DFT results

SiGe (space group Amm2), on the lattice of SiSn
functional: r²SCAN
remark: without LO-TO splitting
highest Γ-point phonon frequency: 354 cm⁻¹
lab value: Si0.5Ge0.5 (diamond-type random alloy, Fd-3m): highest zone-centre phonon 490 cm⁻¹ (film, 300 K, Raman scattering)

Mn2Pt3 (space group I4/mmm)
functional: LDA
remark: not the ground state; doubtful: it relaxed to a cell whose proportions differ from the given one's by over 8%
electronic DOS in a window of about ±0.2 eV centered on the Fermi energy: 1.397 states/eV per atom
spin polarization near the Fermi level: 44.80 %
maximum atom-resolved spin moment: 1.732 Bohr magnetons

gamma-molybdenum monocarbide (space group #187), +2% biaxial strain in the (0001) plane
functional: LDA
electronic DOS in a window of about ±0.2 eV centered on the Fermi energy: 0.218 states/eV per atom
mean Fermi speed: 5.715 10⁵ m/s
energy relative to the unstrained structure: 20.13 meV atom⁻¹
mean biaxial stress (tension positive): 15.55 GPa

Pt2CoAl3 (space group #123)
functional: HSE06
electronic DOS in a window of about ±0.2 eV centered on the Fermi energy: 0.224 states/eV per atom

ordered Ge0.75Si0.25O2 (space group #148)
functional: LAK
remark: doubtful: it includes the strain energy of another functional's geometry
ΔEf: -1.85 eV per atom

MgPt2 (space group #189)
functional: OFR2
electronic DOS in a window of about ±0.2 eV centered on the Fermi energy: 0.454 states/eV per atom

Ga5AsSb4 (space group I-4m2)
functional: PBEsol
C44: 39.92 GPa
νH: 0.254
Vickers hardness predicted by an empirical model: 4.804 GPa
polycrystalline longitudinal elastic wave velocity vl: 4.177 km/s
transverse sound velocity vt of the polycrystalline aggregate: 2.398 km/s
Debye characteristic temperature from elastic data: 263.3 K

LaCr2Si2C (space group #123), -0.5% uniaxial strain along [001]
functional: r²SCAN
theoretical Eg: 0.00 eV

SbSe2 (space group #12)
functional: rev-vdW-DF2
mean atomic volume: 29.1 Å³/atom

SnWS2Te2 (space group #156)
functional: HSE12
theoretical Eg: 0.00 eV

Ta2PtAl3 (space group #166)
functional: mBEEF
electronic DOS in a window of about ±0.2 eV centered on the Fermi energy: 0.410 states/eV per atom

GaAl2BN4 (space group #82), at 4 GPa
functional: r²SCAN
unit-cell parameter a: 4.208 Å
lattice parameter c: 8.338 Å
ρ: 4.286 g/cm3
avg. NN distance rNN: 1.721 Å
smallest first-neighbour distance of gallium: 1.922 Å
d_max from Ga to its first coordination shell: 1.922 Å

trirutile MgBi2O6
functional: r2SCAN+SOC
mean atomic volume: 12.7 Å³/atom

RhIr2Mg3 (space group #123)
functional: optB88-vdW
electronic DOS in a window of about ±0.2 eV centered on the Fermi energy: 0.749 states/eV per atom

3R-copper aluminum dioxide
functional: DD-RSH-CAM
theoretical Eg: 4.24 eV

K2AuH (space group R-3m)
functional: WC
K0: 14 GPa

ordered ZnS0.5Te0.5 (space group #5)
functional: r²SCAN
unit-cell parameter a: 5.772 Å
unit cell dimension b: 5.769 Å
lattice parameter c: 5.728 Å
ρ: 5.057 g/cm3
avg. NN distance rNN: 2.445 Å
mean interatomic distance between tellurium and its 4 nearest neighbouring atoms: 2.600 Å

BaMnWO6 (space group #149)
functional: PBEsol
C33: 115.8 GPa
C44: 33.93 GPa
maximum atom-resolved spin moment: 2.522 Bohr magnetons
νH: 0.323
polycrystalline longitudinal elastic wave velocity vl: 5.047 km/s
transverse sound velocity vt of the polycrystalline aggregate: 2.581 km/s

CoPtNi (space group #44)
functional: EAM (force field)
K0: 205 GPa

1T-HfS2 (space group P-3m1), -0.75% biaxial strain in the (0001) plane
functional: rev-vdW-DF2
energy relative to the unstrained structure: 1.454 meV atom⁻¹
mean biaxial stress (tension positive): -1.299 GPa

LaMnSbO6 (space group #149), -1% biaxial strain in the (10-10) plane
functional: LDA
maximum atom-resolved spin moment: 2.859 Bohr magnetons

Hf2TaC2 (space group R-3m)
functional: PBEsol
remark: without LO-TO splitting
highest Γ-point phonon frequency: 638 cm⁻¹

ilmenite-type sodium metaniobate, +2% biaxial strain in the (0001) plane
functional: r²SCAN
energy relative to the unstrained structure: 9.291 meV atom⁻¹
mean biaxial stress (tension positive): 5.673 GPa

β-tungsten monoboride, +2.4% uniaxial strain along [010]
functional: PET-OMat-S (machine-learned potential)
energy relative to the unstrained structure: 5.245 meV atom⁻¹
σ_uniaxial (tensile > 0): 6.281 GPa